Computed values

| Formula | Space group | Case | Method | Remark | Result | lab value |
|---|---|---|---|---|---|---|
| LiCuS | P42/mmc | (101) surface, 12.7 Å film | r²SCAN | - | E<sub>vac</sub> − E<sub>VBM</sub> 3.6 eV | - |
| (010)-oriented beta-sodium aluminate surface | - | 10.6 Å thick film | SCAN | - | calculated direct band gap 3.536 eV | - |
| CSi<sub>2</sub> | P3m1 | neutral O in an interstitial position, calculated in a cell of 24 atoms | r²SCAN | doubtful: the cells may differ in a second way, such as a distortion that only some of them made, so their differences needn't come from the stated change | electronic density of states near the Fermi level (within about 0.4 eV) 0.148 states/eV per atom | - |
| (11-20)-oriented rhombohedral aluminum carbide surface | - | 5.0 Å thick film | GGA-PBEsol | - | calculated band gap E<sub>g</sub> 0.2 eV | bulk Al4C3 (R-3m): band gap = 3.0 eV (approximate value) |
| spinel tricobalt tetrasulfide | - | - | LDA | - | electronic density of states near the Fermi level (within about 0.4 eV) 0.671 states/eV per atom | - |
| WGeSi | I4mm | - | optB86b-vdW | - | electronic density of states near the Fermi level (within about 0.2 eV) 0.168 states/eV per atom; mean carrier speed at the Fermi energy 4.789 10⁵ m/s | - |
| Li<sub>2</sub>Ag<sub>2</sub>Sn<sub>2</sub>Sb<sub>3</sub>As | Fmm2 | - | PBE+D3 | - | E<sub>f</sub> -0.1 eV atom⁻¹ | - |
| MgH<sub>4</sub>O<sub>2</sub>Cl<sub>2</sub> | C2/m | neutral O-site vacancy, calculated in a cell of 36 atoms | GGA-PBE | - | average outward displacement of the defect's nearest neighbors -0.635 Å; largest displacement magnitude among host-lattice atoms 0.656 Å | - |
| (311)-oriented fcc copper surface | - | 7.5 Å thick film | GGA-PBEsol | - | work function Φ 4.6 eV | work function = 4.42 eV ((311) face) |
| (110)-oriented InLiO surface | P4/mmm | 8.6 Å thick film | GGA-PBE | - | mean nearest-neighbour distance 2.118 Å; vertical distance between the film's topmost and bottommost nuclei 7.037 Å; smallest interatomic separation 1.974 Å | - |
| L12 trititanium aluminide | - | - | GGA-PBEsol | - | electronic density of states near the Fermi level (within about 0.4 eV) 1.118 states/eV per atom | - |
| SrScIr<sub>4</sub> | F-43m | neutral antisite Ir on the Sc sublattice, calculated in a cell of 24 atoms | GGA-PBEsol | - | average outward displacement of the defect's nearest neighbors -0.051 Å; largest displacement magnitude among host-lattice atoms 0.127 Å | - |
| ordered TiSi<sub>0.5</sub>Ge<sub>0.5</sub> | P2/m | ε<sub>biaxial</sub> = +1.5%, strain plane (001) in the ordered-cell basis | GGA-PBEsol | - | electronic density of states near the Fermi level (within about 0.4 eV) 0.639 states/eV per atom | - |
| alpha-SnO | P4/nmm | sheet, 2 layers | PBE+D3(BJ) | - | E<sub>vac</sub> − E<sub>CBM</sub> 3.5 eV | SnO (P4/nmm): electron affinity = 3.8 eV (printed film about 4 nm thick, UPS) |
| ordered In<sub>0.5</sub>Ga<sub>0.5</sub>S | Pmn2<sub>1</sub> | - | WC | doubtful: it includes the strain energy of another functional's geometry | E<sub>f</sub> -0.6 eV atom⁻¹ | - |
| Bi<sub>2</sub>InSbTe<sub>3</sub>Se<sub>3</sub> | Cm | sheet, 2-layer slab | LDA | doubtful | E<sub>vac</sub> − E<sub>VBM</sub> 5.4 eV | - |
| (001)-oriented rutile germanium dioxide surface | P4<sub>2</sub>/mnm | 4.3 Å thick film | LDA | - | E<sub>vac</sub> − E<sub>VBM</sub> 7.2 eV | - |
| hcp Hf | P63/mmc | (0001) surface, 22.7 Å film | WC | - | electronic density of states near the Fermi level (within about 0.2 eV) 1.017 states/eV per atom | - |
| In<sub>5</sub>GaSbPAs<sub>4</sub> | Pm | - | GGA-PBE | - | E<sub>f</sub> -0.2 eV atom⁻¹ | - |
| ScGe<sub>2</sub>SbS<sub>5</sub> | P3m1 | sheet, 1-layer slab | r²SCAN | doubtful | E<sub>vac</sub> − E<sub>CBM</sub> 5.6 eV | - |
| (110)-oriented TaMoCo<sub>2</sub> surface | Pmmm | 8.6 Å thick film | r²SCAN | doubtful: it includes the strain energy of another functional's geometry | specific surface energy 2.7 J m⁻² | - |
| ordered W<sub>0.5</sub>Mo<sub>0.5</sub>N | Pmm2 | neutral Mo-site vacancy, calculated in a cell of 32 atoms | LDA | - | average outward displacement of the defect's nearest neighbors 0.035 Å; largest displacement magnitude among host-lattice atoms 0.091 Å | - |
| (110)-oriented RuCoAl<sub>2</sub> surface | P4/mmm | 8.2 Å thick film | PW91 | - | electronic density of states near the Fermi level (within about 0.2 eV) 0.906 states/eV per atom | - |
| Hf<sub>4</sub>C<sub>3</sub>N | Pm-3m | Se dopant on a C site, 1 in every 12 substituted | GGA-PBEsol | doubtful: the k-mesh, or the interpolation on it, may be too coarse | electronic density of states near the Fermi level (within about 0.4 eV) 0.197 states/eV per atom | - |